Computed values

Rh₂PtAl₄ (C2/m, monoclinic); optB88-vdW; average DOS within approximately ±0.4 eV of the Fermi level 0.285 states/eV per atom
TiVInC (112̄0) surface (P6₃mc, hexagonal), slab thickness = 4.6 Å; r2SCAN+rVV10; surface energy σ 2.4 J m⁻²
La₆SbTe₃S₂ (010) surface (C2/m, monoclinic), slab thickness = 6.5 Å; PET-OMat-S (machine-learned potential); surface energy σ 0.8 J m⁻²
ordered Cd₀.₅Zn₀.₅S₀.₅Se₀.₅ (P4̄m2, tetragonal), Hg dopant on a Zn site (next to 4 S), sublattice concentration 1/8; HSE12s; calculated widest DOS gap near the Fermi level EF 2.021 eV; calculated HOMO-LUMO energy gap ΔEHL 2.021 eV [observed: Cd0.5Zn0.5S0.5Se0.5 (wurtzite, P63mc): band gap = 2.43 eV (film, 300 K, optical transmission)]
TiB (Pnma); HSE06; average DOS within approximately ±0.4 eV of the Fermi level 0.356 states/eV per atom
GaAl2P3 (P3m1), B substituting for Ga (site 2 of 2), 1 in 8; HSE06; calculated widest DOS gap near the Fermi level EF 2.015 eV; calculated HOMO-LUMO energy gap ΔEHL 2.015 eV
Ti₁₆FeCo₁₅ (Fm3̄m, cubic); BEEF-vdW; average DOS within approximately ±0.4 eV of the Fermi level 1.009 states/eV per atom; spin polarisation near the Fermi level 29.14 %; highest spin magnetic moment among all atomic sites 1.042 μ_B
PtIrCu₂Al₆ (Cm, monoclinic); PBEsol; cell volume per atom 15 Å^3/atom
InSnBi, slab model of the (100) surface, thickness t ≈ 9 Å; PBEsol; lattice constant a 3.581 angstrom; cell length b 12.90 angstrom; ⟨dNN⟩ 3.209 angstrom; thickness between the outermost atoms 7.282 angstrom
ordered ScZr₀.₂₅Ti₀.₇₅Co₂ (Pm3̄m, cubic); PBEsol (remark: doubtful); total magnetic moment per atom 0.1 μB per atom
Ga3Al2PSb4 (R3m), (11-20) surface, 6.4 Å film; r²SCAN; calculated band-gap energy 0.3 eV
Mg₃AuZn₈ (R3m, rhombohedral); PET-OMAD-S (machine-learned potential); elastic modulus C44 35.64 GPa; VRH Poisson's ratio 0.293
ordered In₀.₅Ga₀.₅Te (P3̄m1, trigonal), nanosheet, 3-layer-thick film; HISS (remark: doubtful); EA 4.0 eV
FeCo₇Pd₄ (P3m1, trigonal); HSE06; average DOS within approximately ±0.4 eV of the Fermi level 0.314 states/eV per atom; spin polarisation near the Fermi level -27.34 %; highest spin magnetic moment among all atomic sites 3.302 μ_B
ordered Sr₀.₈Ca₀.₂O (110) surface (I4/m, tetragonal), slab thickness = 11.3 Å; PBEsol; ionization potential 3.4 eV
CdTiTeO₆ (112̄0) surface (P312, trigonal), slab thickness = 7.7 Å; HSE06; ⟨dNN⟩ 1.894 angstrom; distance between the top and bottom atomic planes of the slab 7.119 angstrom; minimum nearest-neighbour distance 1.683 angstrom
Cu₃Ge (I4/mmm, tetragonal); PBEsol; average DOS within approximately ±0.2 eV of the Fermi level 0.261 states/eV per atom; Fermi-surface average of vF 8.470 10⁵ m/s
chalcopyrite ZnSiAs₂ (I4̄2d, tetragonal), Co dopant on a Zn site, sublattice concentration 1/8; vdW-DF; total spin magnetic moment of the cell 3 μ_B; highest spin magnetic moment among all atomic sites 2.068 μ_B
hafnon (HfSiO₄), Pd dopant on a Si site, sublattice concentration 1/8; HSE06; calculated widest DOS gap near the Fermi level EF 3.637 eV; calculated HOMO-LUMO energy gap ΔEHL 2.757 eV [observed: undoped HfSiO4 (amorphous): band gap = 6.0 eV]
ordered Cd₀.₂₅Zn₀.₇₅Se₀.₅Te₀.₅ (Pmm2, orthorhombic), neutral Cd vacancy defect, 32-atom host supercell; r²SCAN; average outward displacement of the defect's nearest neighbors -0.340 angstrom; maximum host-atom displacement Δr_max 0.615 angstrom
In₅N₂As₂Sb (Cm, monoclinic); HSE06; calculated band-gap energy 0.0 eV
MgLaNi₄ (F4̄3m, cubic), Cd dopant on a Mg site, sublattice concentration 1/4; PBEsol; substitutional energy 0.2 eV
CaGa4O7 (C2/c), Pd substituting for Ga (site 1 of 2), 12.5% Pd; LDA; total spin magnetic moment of the cell 1 μ_B; highest spin magnetic moment among all atomic sites 0.507 μ_B
MgBi2O6 (P42/mnm); HISS; calculated HOMO-LUMO energy gap ΔEHL 2.319 eV
Y₇CoI₁₂ (R3̄, rhombohedral); MACE-MPA-0 (machine-learned potential); GH 10.10 GPa; Young's modulus (Voigt–Reuss–Hill average) 24.45 GPa; elastic modulus C11 27.42 GPa; elastic modulus C12 7.30 GPa; elastic modulus C13 6.14 GPa; elastic modulus C33 32.66 GPa
La₂CuZnSi₂ (P6̄m2, hexagonal), neutral Si vacancy defect (next to 3 Zn), vs. pure elements, 24 atoms/cell; MACE-MPA-0 (machine-learned potential); formation enthalpy 2.4 eV
Ti3Mo2Al (P4/mmm); PBEsol; cell volume per atom 16 Å^3/atom
full-Heusler MnCo₂Ge, Ru dopant on a Mn site, sublattice concentration 1/8; PBEsol+DMFT; largest long-lived d-shell local moment in the paramagnetic state 3.437 μ_B; max. instantaneous d moment 3.611 μ_B
SrMgPd₂ (112̄0) surface (R3̄m, rhombohedral), slab thickness = 9.0 Å; r²SCAN; E_vac − EF 3.4 eV
LiAg₄Cu (Amm2, orthorhombic); PET-MAD-S 1.6 (machine-learned potential); cell volume per atom 16 Å^3/atom
ordered Ba₀.₂Ca₀.₈Te (110) surface (C2/m, monoclinic), slab thickness = 8.6 Å; HSE12s; calculated Eg (direct) 2.347 eV
Pb2Sn3HgS6 (P1), neutral Sn vacancy (site 1 of 3), 36-atom cell, from the pure elements; PET-OMAD-S (machine-learned potential); formation enthalpy 0.7 eV